formula	space group	system	method	remark	result	lab value
F6 Pb1 W1	No. 87	-	LAK	-	average DOS within approximately ±0.2 eV of the Fermi level 1.933 states/eV per atom	-
Au1 Cl4 Tl1	No. 12	same cell size and shape as AuTlBr<sub>4</sub>	rev-vdW-DF2	doubtful	harmonic average of the effective mass of holes over crystal directions 2.347 m_e	-
Ag1 Al1 Co1	No. 156	-	PBEsol+DMFT	-	largest screened d-shell local moment in the paramagnetic phase 1.360 μ_B; highest instantaneous on-site magnetic moment of the d electrons 1.792 μ_B; mass enhancement m*/m 3.201	-
PbGe13Si2	P3m1	-	PET-OMAD-S (machine-learned potential)	-	formation enthalpy 0.1 eV/atom	-
cubic perovskite lead metastannate	-	-	RS-DDH	-	absorption edge at α = 10 μm⁻¹ 4.681 eV; reflectance R at λ = 589 nm 15.40 %; n(589 nm) 2.292; k at 589 nm 0.000; n(193 nm) 2.074; k at 193 nm 1.429	-
Hg2 Te3 Zn1	No. 164	-	DFT (PBEsol)	-	volume 26 Å3/atom	-
Co2 Fe2 Ni3	No. 44	-	EV93	-	net magnetization 1.5 Bohr magnetons per atom	-
TaNbNiAl	F-43m	-	PET-OMat-S (machine-learned potential)	-	polycrystalline shear modulus in the Voigt-Reuss-Hill approximation 20.06 GPa; Young's modulus (Voigt–Reuss–Hill average) 57.55 GPa; C11 163.8 GPa; C12 136.7 GPa; C44 26.08 GPa; polycrystalline Poisson's ratio ν (Hill average) 0.434	-
B1 N4 Sc1 Y2	No. 119	-	HSE06 hybrid DFT	-	calculated bandgap energy 0.6 eV	-
Ti2SiPTe2	P-4m2	-	HSE06+D3(BJ)	-	average DOS within approximately ±0.2 eV of the Fermi level 0.243 states/eV per atom; polycrystalline shear modulus in the Voigt-Reuss-Hill approximation 58.54 GPa; Young's modulus (Voigt–Reuss–Hill average) 140.4 GPa; C11 219.5 GPa; C12 55.14 GPa; C13 40.69 GPa	-
Be3 Hg2 S1 Se4	No. 160	-	r2SCAN meta-GGA	-	formation enthalpy -0.6 eV/atom	-
Sn3SeTe2	P-3m1	-	BLYP	-	formation enthalpy -0.3 eV/atom	-
M-niobium pentoxide	-	uniaxial strain ε = -2% along [110]	CHGNet 0.3.0 (machine-learned potential)	-	volume 15 Å3/atom	unstrained Nb2O5 (I4/mmm): volume = 14.29 Å³/atom (diffraction)
FeCoNi5	Imm2	on the lattice of FeNi5Pt	DFT (PBEsol)	-	mean distance to the closest neighbouring atom 2.495 angstrom; ⟨d<sub>NN</sub>⟩ (Co site, 12-fold coordination) 2.520 angstrom	-
Ca1 H1 Mg1 P1	No. 166	-	DFT (PBEsol)	-	formation enthalpy -0.8 eV/atom	-
RuFeCu4	Pmmm	-	DFT (PBEsol)	-	average DOS within approximately ±0.2 eV of the Fermi level 0.802 states/eV per atom; spin polarisation of the electronic states near the Fermi level -38.32 %; max. atomic spin moment m<sub>s</sub> 2.638 μ_B; orbital magnetic moment μ<sub>L</sub> of the most magnetic species 0.064 μ_B	-